Calculated properties

Calculations on Sr2PdPtAs2 (space group Pc) with DFT (r2SCAN) (remark: without LO-TO splitting) yield a top zone-centre optical mode of 215 cm-1. Calculations on ZnAlBO4 (space group I-4) with DFT (r2SCAN) (remark: without LO-TO splitting) yield a top zone-centre optical mode of 936 cm-1. With DFT (r2SCAN), we obtain for FeIr7 (space group Fm-3m) (remark: not the ground state; without LO-TO splitting) a top zone-centre optical mode of 212 cm-1. With DFT-PBEsol, we obtain for TaVWRu (space group P4mm) (-1.5% uniaxial strain along [110]) (remark: doubtful: differences from other cells or methods may come from unequal k-meshes, smearings or other settings; without LO-TO splitting) a top zone-centre optical mode of 307 cm-1. With DFT-PBEsol, we obtain for WRuN (space group P2/m) (remark: without LO-TO splitting) a top zone-centre optical mode of 660 cm-1. Calculations on L12 Ni3Co (space group Pm-3m) with SevenNet-0 (machine-learned potential) (remark: without LO-TO splitting) yield a top zone-centre optical mode of 296 cm-1. Calculations on TiMoGeC3 (space group P3m1) (+0.8% biaxial strain in the (0001) plane) with PET-MAD-S 1.6 (machine-learned potential) (remark: without LO-TO splitting) yield a top zone-centre optical mode of 715 cm-1. With DFT-PBEsol, we obtain for Ti2VAu (space group Ama2) (remark: without LO-TO splitting) a top zone-centre optical mode of 346 cm-1. Calculations on HgZn5Se6 (space group C222) with Stillinger-Weber (force field) (remark: without LO-TO splitting) yield a top zone-centre optical mode of 330 cm-1. With hybrid DFT (HSE06), we obtain for ordered Hf0.5Ti0.5Au (space group P4mm) (remark: without LO-TO splitting) a top zone-centre optical mode of 260 cm-1. Calculations on HfZrMoAu (space group F-43m) with DFT-PBEsol (remark: without LO-TO splitting) yield a top zone-centre optical mode of 190 cm-1. With PET-MAD-S 1.6+D3(BJ) (machine-learned potential), we obtain for RbAu3Te2 (space group P-3m1) (remark: without LO-TO splitting) a top zone-centre optical mode of 208 cm-1. With DFT-PBEsol, we obtain for Cs3AuO (space group Pm-3m) (remark: without LO-TO splitting) a top zone-centre optical mode of 98 cm-1. Calculations on delafossite CuInO2 (space group R-3m) with DFT-PBEsol (remark: without LO-TO splitting) yield a top zone-centre optical mode of 661 cm-1. In the lab, it shows a highest zone-centre phonon of 678 cm⁻¹ (3-layer polytype, powder, Raman). With PET-OMat-S (machine-learned potential), we obtain for ordered In0.4Ga0.6N (space group I-4m2) (at 2 GPa) (remark: without LO-TO splitting) a top zone-centre optical mode of 641 cm-1. Calculations on PSF3 (space group Pmn21) with PET-MAD-S 1.6+D3(BJ) (machine-learned potential) (remark: without LO-TO splitting) yield a top zone-centre optical mode of 944 cm-1. Calculations on Al5N2PAs2 (space group R3m) with PET-OMAD-S (machine-learned potential) (remark: without LO-TO splitting) yield a top zone-centre optical mode of 694 cm-1. Calculations on NbNiGe (space group P-62m) with DFT-PBEsol (remark: without LO-TO splitting) yield a top zone-centre optical mode of 305 cm-1. Calculations on Au2CdSiS3Te (space group Cm) with DFT-PBEsol (remark: doubtful: it relaxed to a cell whose proportions differ from the given one's by over 8%; without LO-TO splitting) yield a top zone-centre optical mode of 481 cm-1. With DFT (r2SCAN), we obtain for Li2TlAlSe4 (space group I-4) (remark: without LO-TO splitting) a top zone-centre optical mode of 362 cm-1. With hybrid DFT (HSE06), we obtain for Sn2Si2CGe3 (space group Amm2) (at 6 GPa) (remark: without LO-TO splitting) a top zone-centre optical mode of 576 cm-1. With DFT (r2SCAN), we obtain for Ruddlesden-Popper Ba2SnO4 (remark: without LO-TO splitting) a top zone-centre optical mode of 605 cm-1. With PET-OMAD-S (machine-learned potential), we obtain for Al7P3Bi2Sb2 (space group R3m) (remark: without LO-TO splitting) a top zone-centre optical mode of 415 cm-1. With DFT (r2SCAN), we obtain for Na2SbInTe4 (space group P2/m) (remark: without LO-TO splitting) a top zone-centre optical mode of 171 cm-1. Calculations on h-BN (space group P6_3/mmc) (+0.5% uniaxial strain along [11-20]) with GFN1-xTB (tight binding) (remark: without LO-TO splitting) yield a top zone-centre optical mode of 1248 cm-1. Experimentally, unstrained BN (hexagonal, AA' stacking, P63/mmc) has a highest zone-centre phonon of 1367 cm⁻¹ (infrared spectroscopy). Calculations on antiperovskite Ti3InN (+4.5% uniaxial strain along [001], other dimensions held) with DFT (r2SCAN) (remark: without LO-TO splitting) yield a top zone-centre optical mode of 554 cm-1. Calculations on Ti5In (space group P-62m) (+0.5% biaxial strain in the (0001) plane) with hybrid DFT (HSE06) (remark: without LO-TO splitting) yield a top zone-centre optical mode of 268 cm-1. Calculations on TeP2O6F2 (space group P-3) (-1% biaxial strain in the (0001) plane) with rVV10 (remark: without LO-TO splitting) yield a top zone-centre optical mode of 1002 cm-1. Calculations on ordered Rb0.5K0.5S3 (space group C2/m) with DFT-PBEsol (remark: without LO-TO splitting) yield a top zone-centre optical mode of 662 cm-1. With hybrid DFT (HSE06), we obtain for ordered La2Si0.5Ge0.5S (space group I-4m2) (remark: without LO-TO splitting) a top zone-centre optical mode of 235 cm-1. Calculations on Ti3S (space group R-3c) with SevenNet-0 (machine-learned potential) (remark: doubtful: it relaxed to a cell whose proportions differ from the given one's by over 8%; without LO-TO splitting) yield a top zone-centre optical mode of 387 cm-1. With DFT (r2SCAN), we obtain for Mg2Hg2SSe3 (space group P3m1) (-2% biaxial strain in the (10-10) plane) (remark: without LO-TO splitting) a top zone-centre optical mode of 354 cm-1.